Formula & Symmetry & System & Theory & Mean atomic volume [Å³ per atom] & lab value \\
\hline
L12 Pt3Sn & Pm-3m & +2% biaxial strain in the (001) plane & MS0 & 16.0 & unstrained Pt3Sn (Pm-3m): volume = 16.00 Å³/atom (diffraction) \\
R-Nb2O5 & C2/m & - & SevenNet-l3i5 (machine-learned potential) & 14.7 & volume = 14.64 Å³/atom (diffraction) \\
Na6OTe2 & Fm-3m & - & r²SCAN+D3(BJ)-ATM & 24.0 & - \\
Sr2IrCd & Cm & - & DFT-PBEsol & 34.1 & - \\